DFT results

Calculations on a (001) thin film of TiCu (approximately 12 Å thick, with W on the outermost Ti sites) with PW91 yield a work function of 4.99 eV. Calculations on TiTaGe2Si2(110) (#22) (slab thickness = 4.2 Å) with PBEsol yield a work function of 3.88 eV. Calculations on a two-dimensional crystal of ZrSnS2Se2 with PBE (remark: doubtful) yield a work function of 6.15 eV. With PBEsol, we obtain for Mn3Sn(0001) (#194) (slab thickness = 8.5 Å) a work function of 4.52 eV. With r2SCAN, we obtain for alpha-zirconium(10-10) (slab thickness = 13.8 Å) a work function of 3.83 eV. Measurements on Zr (P63/mmc) find a work function of 4 eV. Calculations on a two-dimensional crystal of 1T-platinum diselenide (3 ML) with PBEsol yield a work function of 4.70 eV. Calculations on the (10-10) surface of NiAs-type NiBi (P63/mmc) (3.6 Å film) with LDA yield a work function of 4.61 eV. Calculations on a (001) thin film of TiAl2 (approximately 12 Å thick, with Ge on the outermost Al sites) with PBE yield a work function of 3.80 eV. With PBEsol, we obtain for TiWGe2Si2(100) (#5) (slab thickness = 6.2 Å) a work function of 4.44 eV. Calculations on PtCu2(001) (#139) (slab thickness = 4.9 Å) with LDA yield a work function of 4.73 eV. Calculations on Ta2TiC3(001) (#71) (slab thickness = 14.0 Å) with LDA yield a work function of 4.33 eV. Calculations on the (110) surface of Ta (Im-3m) (4.6 Å film) with PBEsol yield a work function of 4.70 eV. In the lab, it shows a work function of 4.8 eV (bcc, (110) face). Calculations on a two-dimensional crystal of Ge2Al2S5 (#164) (2 ML) with PBEsol yield a work function of 5.36 eV. Calculations on B27 titanium monosilicide(001) (slab thickness = 12.5 Å) with WC yield a work function of 4.10 eV. With LDA, we obtain for the (001) surface of GdN (Fm-3m) (4.9 Å film) a work function of 2.56 eV. With PBE, we obtain for the (110) surface of rock-salt InN (Fm-3m) (6.6 Å film) a work function of 4.59 eV. With r2SCAN+rVV10, we obtain for a sheet of WMoTe4 (Pmn21) (1 layer) a work function of 4.67 eV. With PBE, we obtain for the (010) surface of Pt3S2Se4 (C2/m) (7.4 Å film) (remark: doubtful) a work function of 5.01 eV. With PBE, we obtain for a Cl-on-Se substitution (Cl_Se) in a sheet of tantalum diselenide (doped with 4.17% chlorine) a work function of 5.38 eV. With PBEsol, we obtain for C40 tantalum disilicide(0001) (slab thickness = 4.4 Å) a work function of 4.43 eV. Experiment gives TaSi2 (P6222) a work function of 4.71 eV (298 K). Calculations on tantalum phosphide(110) (#109) (slab thickness = 7.1 Å) with PBE yield a work function of 4.14 eV. With revPBE, we obtain for the (0001) surface of hcp Cu (P63/mmc) (6.2 Å film) a work function of 4.57 eV. In experiments on Cu (fcc, Fm-3m), the work function is 4.65 eV (polycrystal, photoelectric). With HSEsol, we obtain for the (010) surface of TaNbP2 (Imm2) (10.0 Å film) a work function of 4.98 eV. Calculations on a two-dimensional crystal of copper(II) selenide (#129) (3 ML) with LDA yield a work function of 5.76 eV.